Computed values

Au5Sc4Zr (space group R-3m, rhombohedral) by r2SCAN => E_form -0.78 eV/atom
GeNiO3 (space group R-3, rhombohedral), temperature: 300 by Boltzmann equation in r²SCAN+U (remark: without scattering by spins) => average κ_lat (r2SCAN+U, 300 K) 18.1 W m⁻¹ K⁻¹, lowest directional κL at 300 K (r2SCAN+U, phonon BTE) 16.48 W m⁻¹ K⁻¹, ratio of maximum to minimum directional lattice thermal conductivity at 300 K from the Boltzmann transport equation with r2SCAN+U 1.15
CdIn (space group R-3m, rhombohedral) by r2SCAN => ρ_calc 7.87 g/cm3, E_coh 1.70 eV/atom, N(EF) 0.38 per eV per atom
ZrN (space group P63/mmc) by r²SCAN+rVV10, from the optical spectrum => free-carrier plasma energy 5.15 eV; vs lab value: ZrN (Fm-3m): plasma energy = 7.35 eV (film, 295 K, Drude-Lorentz fit to published optical spectra)
Mn3O8Ta (space group C2/m, monoclinic) by HSE06 => calculated E_gap 0.97 eV
O10Po2Ti3 (space group Pbcn, orthorhombic) by HSE06 => cell volume per atom 11.8 Å3/atom
AsNi2Se (space group P-6m2, hexagonal), spin-orbit: if heavy by r2SCAN => electrical resistivity due to phonon scattering at 300 K in the direction of highest conductivity (r²SCAN plus any spin-orbit coupling correction) 24.49 uOhm cm, ratio of worst-direction to best-direction resistivity in r2SCAN, after any SOC correction 1.08, ρph(77 K) from Ziman's formula (r2SCAN, with any SOC correction) 4.39 uOhm cm, temperature coefficient of the phonon-limited resistivity at 300 K (r2SCAN, with any spin-orbit correction) 0.355 % per K, Drude relaxation time at 300 K (r2SCAN, with any spin-orbit correction) 7.4 fs, Drude plasma energy at the r2SCAN level, with any correction for the spin-orbit interaction 5.13 eV
CoGa3O24W4Y4(310) surface (space group P1, triclinic), spin polarization neglected by r²SCAN+rVV10 => surface energy σ 1.26 J/m2